In₂ZrF₆ (C2/m), uniaxial [100] strain of +2% by r2SCAN meta-GGA -> static dielectric constant ε_0 22.8
AlB₂N₂P (I-4m2), external pressure of 10 GPa by DFT (PBEsol) -> minimum optical phonon frequency ω_min at the Γ point (imaginary modes negative) 273.4 1/cm, average κ_L at 300 K 121.5 W m⁻¹ K⁻¹, phonon thermal conductivity perpendicular to the c-axis at 300 K 135.5 W m⁻¹ K⁻¹, κ_l,avg (300 K, no isotope scattering) 125.8 W m⁻¹ K⁻¹
InAl₂Sb₃ (Imm2) by DFT (PBEsol) -> average volume per atom 30.8 A^3/atom
MgCdSnS3 (P3m1), +1% biaxial strain in the (11-20) plane by HSE06 hybrid DFT -> computed direct gap E_g,dir 1.806 eV, total energy per atom referenced to zero strain 1.583 meV per atom, direction-averaged in-plane stress σ_ip (positive for tension) 1.203 GPa
Ag₄SnSb (P4/mmm), biaxial ε_∥ = +0.5%, (110) plane by r2SCAN meta-GGA -> out-of-plane strain normal to (110) -0.714 %
EuLiSF (P4/nmm) by LDA (VWN) -> largest atomic spin magnetic moment 6.776 μB
SrAg₂P₄ (I4/mmm) by PET-MAD-S 1.6 (machine-learned potential) (remark: without LO-TO splitting) -> highest Γ-point phonon frequency 461 1/cm
MgCdZnTe₃ (Imm2) by r²SCAN+D3(BJ) (remark: doubtful: it includes the strain energy of another functional's geometry) -> ΔE_f -0.68 eV atom⁻¹
Ti₂Ta₂SeS (Imma) by DFT-LDA -> density of states within about 0.4 eV of the Fermi energy 0.595 states/eV per atom
Cs₂SrSn₂SeS₃ (Cm) by r2SCAN meta-GGA -> ΔE_f -1.29 eV atom⁻¹
TaSnSe₂ (P-6m2), uniaxial [1-100] strain of -1.5% by r2SCAN meta-GGA -> average volume per atom 23.4 A^3/atom
W₂N (Pnnm) by DFT (PBEsol) -> density of states within about 0.2 eV of the Fermi energy 0.540 states/eV per atom, direction-averaged Drude plasma frequency 5.830 eV, direction-averaged resistivity scaling figure of merit (ρ_0λ) 8.313 10⁻¹⁶ Ω m²
InNbO₄ (Pnc2) by SevenNet-l3i5 (machine-learned potential) -> average volume per atom 12.7 A^3/atom; vs experiment: InNbO4 (P2/c): volume = 11.96 Å³/atom (diffraction)
IrSnSe₄ (C2/m) by optB86b-vdW -> computed band gap 0.00 eV
Ti2Ru3 (I4/mmm) by r2SCAN meta-GGA -> ΔE_f -0.52 eV atom⁻¹
MoIr₄Al₅ (P4/mmm) by r²SCAN+rVV10 -> density of states within about 0.2 eV of the Fermi energy 0.409 states/eV per atom
NaCN (Pnma) by r2SCAN meta-GGA -> mean electronic dielectric constant ε_∞ 1.655, directionally averaged long-wavelength refractive index 1.286; vs experiment: NaCN (B1, Fm-3m): refractive index = 1.452 (at 589 nm)
SiGe₄C (I-4m2), external pressure of 3 GPa by HISS (remark: doubtful) -> computed direct gap E_g,dir 0.403 eV
BaSrPt2Ga2Sn4 (Amm2) by r2SCAN meta-GGA -> average volume per atom 24.7 A^3/atom
Sn₂GeSi (Fmm2), biaxial ε_∥ = -0.5%, (100) plane by r2SCAN meta-GGA -> d_max from Si to its first coordination shell 2.615 Å, out-of-plane strain normal to (100) 0.351 %
Li₈SF₆ (R-3) by DFT (PBEsol) -> minimum optical phonon frequency ω_min at the Γ point (imaginary modes negative) 131.7 1/cm, mean electronic dielectric constant ε_∞ 2.420, directionally averaged long-wavelength refractive index 1.556, Δn (n_e − n_o) 0.003
TiAs₂S₆ (R3), biaxial ε_∥ = -0.75%, (0001) plane by r²SCANh+SOC -> computed band gap 2.08 eV
ZnHgPb₂O₆ (R3) by TM -> energy relative to the composition-weighted average of ZnPbO₃ and HgPbO₃ in their R3c forms 13.20 meV per atom
Cu5Al (F-43m) by DFT (PBEsol) -> density of states within about 0.2 eV of the Fermi energy 0.444 states/eV per atom, direction-averaged Drude plasma frequency 7.469 eV, direction-averaged resistivity scaling figure of merit (ρ_0λ) 7.662 10⁻¹⁶ Ω m²